Simulation summary

- MoCoAl4 in R-3m: EAM (force field) (remark: doubtful: it relaxed to a cell whose proportions differ from the given one's by over 8%) mean atomic volume 18.4 Å3/atom
- rock-salt LaTe in Fm-3m: DFT (r2SCAN) mean atomic volume 34.2 Å3/atom [lab value: volume 33.11 Å³/atom (diffraction)]
- Pd2Ge in P63/mmc, 6 GPa: optB86b-vdW mean atomic volume 14.6 Å3/atom
- β-silicon carbide, (111)-plane biaxial strain: -1%: PET-OMat-S (machine-learned potential) mean atomic volume 10.3 Å3/atom [lab value: unstrained SiC (F-43m): volume 10.35 Å³/atom (diffraction)]
- fluorite-type lanthanum dihydride in Fm-3m: PW91 mean atomic volume 15.1 Å3/atom [lab value: volume 15.09 Å³/atom (diffraction)]
- Pb3Sn2S5 in C2/m: DFT (r2SCAN) mean atomic volume 25.8 Å3/atom
- MgRh4O8 in R3m: MACE-MPA-0 (machine-learned potential) mean atomic volume 12.3 Å3/atom
- tricobalt tetrasulfide in Fd-3m: DFT (LDA) mean atomic volume 13.4 Å3/atom [lab value: volume 14.91 Å³/atom (diffraction)]
- Ba2CoWO6 in Fm-3m, (001)-plane biaxial strain: -0.75%: DFT (PBEsol) mean atomic volume 12.8 Å3/atom [lab value: unstrained Ba2CoWO6 (Fm-3m): volume 13.33 Å³/atom (diffraction)]
- simple cubic antimony: DFT (PBEsol) mean atomic volume 28.5 Å3/atom [lab value: volume 31.55 Å³/atom (diffraction)]
- ordered Ge0.75Si0.25 in P3m1, (0001)-plane biaxial strain: -1.5%: DFT (PBEsol) mean atomic volume 21.6 Å3/atom
- Sr2Mn3Ge5 in Ibam: DFT (PBE) mean atomic volume 19.9 Å3/atom
- KCo2Hg9 in P6/mmm, uniaxial strain ε = -1% along [1-100]: DFT (PBE) mean atomic volume 25.1 Å3/atom
- Sn2GeGa5 in P3m1: DFT (PBEsol) mean atomic volume 24.0 Å3/atom
- ordered Hf2.5Ti0.5CN2 in P-3m1: DFT (PBE) mean atomic volume 11.8 Å3/atom
- PtCu5 in Cmmm, uniaxial strain ε = +1% along [001]: PET-OMAD-S (machine-learned potential) mean atomic volume 12.0 Å3/atom
- ordered In0.5Ga0.5As0.875Sb0.125 in Amm2, uniaxial strain ε = -2.4% along [100]: PET-OMat-S (machine-learned potential) mean atomic volume 27.1 Å3/atom
- Co8Ge5Si3 in R3: SevenNet-0 (machine-learned potential) mean atomic volume 11.8 Å3/atom
- ordered LiTa0.5Nb0.5O3 in R3: PET-OMat-S (machine-learned potential) mean atomic volume 10.9 Å3/atom
- ordered InP0.75As0.25 in R3m: PET-OMAD-S (machine-learned potential) mean atomic volume 26.1 Å3/atom
- W2Mo2S3Se5 in Cm: PBE+D3(BJ) mean atomic volume 18.9 Å3/atom
- zinc tin arsenide in R3m: PBE+D3(BJ) mean atomic volume 25.5 Å3/atom [lab value: ZnSnAs2 (I-42d): volume 25.04 Å³/atom (diffraction)]
- Ba2LaPaO6 in Fm-3m: DFT (PBEsol) mean atomic volume 18.1 Å3/atom
- AgNiCu2Al4 in Pmmm: PET-OMat-S (machine-learned potential) mean atomic volume 13.8 Å3/atom
- BYNO in Fm-3m, uniaxial strain ε = -3% along [111]: DFT (PBEsol) mean atomic volume 14.7 Å3/atom [lab value: unstrained Ba2YNbO6 (Fm-3m): volume 14.99 Å³/atom (diffraction)]
- ZnMn3Te4 in P-3m1: DFT (PBE) mean atomic volume 23.1 Å3/atom
- ordered Ba0.5Sr0.5Co2O4 in Imm2: PBE+U mean atomic volume 15.0 Å3/atom
- HfV3O8 in Pmmm: DFT (PBEsol) mean atomic volume 10.4 Å3/atom
- Fe6Co5Ni in Cmmm, +0.5% biaxial strain in the (001) plane: DFT (PBEsol) mean atomic volume 11.0 Å3/atom
- ordered Sn0.625Ge0.375 in P-43m: PET-OMat-S (machine-learned potential) mean atomic volume 31.7 Å3/atom
- MgTa2O6 in P42/mnm, -0.8% uniaxial strain along [001]: SevenNet-0 (machine-learned potential) mean atomic volume 11.7 Å3/atom [lab value: unstrained MgTa2O6 (P42/mnm): volume 11.38 Å³/atom (diffraction)]
- PbSnSe2 in R-3m: DFT (PBEsol) mean atomic volume 27.4 Å3/atom